DFT results

crystal	symmetry	system	method	remark	result	experimental value
Cd$_3$Hg$_2$S$_5$	R3m, rhombohedral	neutral point defect V$_{Cd}$ (site 3 of 3), 30-atom cell	DFT-LDA	doubtful	net spin magnetic moment per cell 0.342 Bohr magnetons; largest single-site spin moment (m$_{max}$) 0.082 Bohr magnetons	-
M'-type YTaO$_4$	-	-	GGA-PBEsol	-	calculated width of the largest electronic gap close to E$_F$ 3.969 eV; calculated energy of the lowest unoccupied state relative to the highest occupied state 3.969 eV	band gap 5.1 eV (powder, absorption edge and luminescence excitation)
NiFe	R-3m	(11-20) surface, 4.9 Å film	GGA-PBEsol	-	WF 4.4 eV	-
Li$_3$Ga$_2$	R$\bar{3}$m, rhombohedral	(0001) surface, 4.6 Å film	r²SCAN	-	near-Fermi-level density of states (DOS, window half-width ≈ 0.2 eV) 0.511 states/eV per atom	-
AlAg$_3$	Pm$\bar{3}$m, cubic	-	MS2	-	near-Fermi-level density of states (DOS, window half-width ≈ 0.4 eV) 0.299 states/eV per atom	-
Sn$_2$Sc$_2$Te$_5$	Cm, monoclinic	-	GGA-PBE	-	ΔH$_f$ -0.7 eV/atom	-
CaFe$_2$PAs	I4mm, tetragonal	-	PET-OMat-S (machine-learned potential)	-	G$_{VRH}$ 61.49 GPa; polycrystalline Young's modulus (Hill) 147.5 GPa; elastic tensor component C$_{11}$ 214.9 GPa; elastic tensor component C$_{12}$ 62.99 GPa; elastic tensor component C$_{13}$ 49.17 GPa; elastic tensor component C$_{33}$ 78.47 GPa	-
GeSi$_3$C$_3$Sn	P3m1, trigonal	neutral point defect V$_{C}$ (next to 1 Si), 32-atom cell	GGA-PBE	-	max. displacement of host atoms 0.339 Å	-
alpha-cristobalite SiO$_2$	-	-	CHGNet 0.3.0+D3(BJ) (machine-learned potential)	-	volume 14 A^3/atom	volume 14.40 Å³/atom (338 K, diffraction)
K$_2$Pb$_2$Si$_2$O$_7$	P$\bar{3}$, trigonal	-	GGA-PBE	-	volume 17 A^3/atom	-
Al$_2$PAs	P3m1, trigonal	(11$\bar{2}$0) surface, 5.9 Å film	HSE06@PBE	-	ionization potential 6.0 eV	-
Si$_2$GeSn	R3m, rhombohedral	(11$\bar{2}$0) surface, 4.1 Å film, hydrogen-capped	HSE	-	ionization potential 5.4 eV	-
zinc blende CdS	F$\bar{4}$3m, cubic	(110) surface, 8.4 Å film	GGA-PBEsol	-	calculated minimum direct energy gap 1.613 eV	bulk CdS (sphalerite, F-43m): band gap 2.42 eV (298 K)
SnGeSi2O8	P1	-	MACE-MPA-0+D3(BJ) (machine-learned potential)	doubtful: the cell and its end members may not have kept one structure	ΔH$_{mix}$ relative to GeSiO$_4$ (Pc) and SnSiO$_4$ (Pc) 1.348 meV atom⁻¹	-
SnSSe	P3m1, trigonal	point defect In$_{Sn}$ (site 5 of 5), 6.67% In	rev-vdW-DF2	-	calculated width of the largest electronic gap close to E$_F$ 0.435 eV; calculated energy of the lowest unoccupied state relative to the highest occupied state 0.000 eV	SnSSe (alloy, P-3m1): band gap 1.59 eV (nanostructure, diffuse reflectance)
In2S2Se	C2	-	GGA-PBE	-	calculated energy of the lowest unoccupied state relative to the highest occupied state 0.000 eV	-